A (010)-oriented surface of AuCuSn2 [Pnnm] (10.9 Å slab) was studied in rev-vdW-DF2, where its work function equals 4.52 eV.
Within r²SCAN+D3(BJ)+SOC, a (100) film of Na3Sn (about 10 Å thick) is found to have a work function of 2.92 eV.
Within DFT (r2SCAN), a sheet of 1T-TaS2 [P-3m1] (2 layers) is found to have a work function of 5.19 eV. Measurements on TaS2 (P-3m1) find a work function of 5.2 eV.
A (110)-oriented surface of ordered Sn0.5Ge0.5Sb [I-42d] (11.5 Å slab) was studied in DFT (r2SCAN), where its work function equals 4.15 eV.
Within hybrid DFT (HSE06), a sheet of GeSb2SeTe3 [R3m] (2 layers) (remark: doubtful: the step to a band edge, which was taken from another method's bands, may not hold here) is found to have a work function of 4.08 eV.
Within DFT (PBEsol), the (0001) surface of dhcp Al [P63/mmc] (11.8 Å film) is found to have a work function of 4.12 eV. In the lab, Al (Fm-3m) shows a work function of 4.25 eV (approximate value).
A (11-20)-oriented surface of iron monoantimonide [P6_3/mmc] (4.0 Å slab) was studied in DFT (PBE), where its work function equals 4.33 eV.
Within DFT (PBE), a (010)-oriented surface of Al6As2PSb3 [Cm] (6.2 Å slab) (remark: doubtful) is found to have a work function of 5.11 eV.
Within DFT (LDA), a film, in (110) orientation, of NbRh (thickness ~8 Å, Cu replacing the outermost Rh atoms) is found to have a work function of 4.30 eV.
A (001)-oriented surface of B1 indium(III) nitride (9.3 Å slab) was studied in revPBE (remark: doubtful), where its work function equals 4.05 eV.
Within DFT (PBE), the (11-20) surface of GeSiC2 [R3m] (6.3 Å film) is found to have a work function of 4.72 eV.
Within DFT (PBEsol), the (110) surface of L10 NiFe [P4/mmm] (8.7 Å film) is found to have a work function of 4.70 eV.